First-principles data

Formula, Symmetry, Functional, Remark, Highest zone-center phonon frequency [cm⁻¹], expt.
Ti5Te4, #87, r2SCAN, without LO-TO splitting, 276, -
InMn2AgTe4, #121, r2SCAN+rVV10, without LO-TO splitting, 195, -
LuTlTe2, #166, r2SCAN+rVV10, without LO-TO splitting, 141, -
LiAsF6·3H2O, P63mc, r2SCAN+rVV10, without LO-TO splitting, 3805, -
BaSrAs2, P-62m, r2SCAN+rVV10, without LO-TO splitting, 234, -
IrBa2F8, #12, r2SCAN, has imaginary modes; without LO-TO splitting, 631, -
hcp Ti, -, r2SCAN, without LO-TO splitting, 173, -
K3CuC4N4, #161, r2SCAN, without LO-TO splitting, 2144, highest zone-centre phonon = 2094 cm⁻¹ (polarized infrared spectroscopy)
AgYSrSe2S, #63, r2SCAN, without LO-TO splitting, 252, -
WFe2Ba3O9, #164, r2SCAN+U, without LO-TO splitting, 797, -
RhAgF6, #14, PBEsol+U, without LO-TO splitting, 632, -
Ti3MoN4, Pm-3m, r2SCAN, has imaginary modes; without LO-TO splitting, 542, -
Mg3SeS2, Cc, r2SCAN, without LO-TO splitting, 342, -
SnSrF4, #129, r2SCAN+rVV10, has imaginary modes; without LO-TO splitting, 477, -
SnHgCu2Se3S, #8, r2SCAN, without LO-TO splitting, 307, -
Ca4P2Te, #122, r2SCAN+rVV10, without LO-TO splitting, 281, -
AgFe3S2O14H6, #166, r2SCAN+U, without LO-TO splitting, 3575, -
Sb16Se21S3, #2, r2SCAN+rVV10, without LO-TO splitting, 313, -
V4MgO8, #6, r2SCAN+U, without LO-TO splitting, 712, -
AgC5O3NH4S, #5, r2SCAN+rVV10, without LO-TO splitting, 3214, -
Gd2SrO4, #62, PBEsol, without LO-TO splitting, 590, -
TlIn3F10, Pmma, r2SCAN, has imaginary modes; without LO-TO splitting, 578, -
Ta2O11Se2, #166, r2SCAN+rVV10, has imaginary modes; without LO-TO splitting, 1084, -
Zn2MgTe3, #9, r2SCAN+rVV10, without LO-TO splitting, 267, -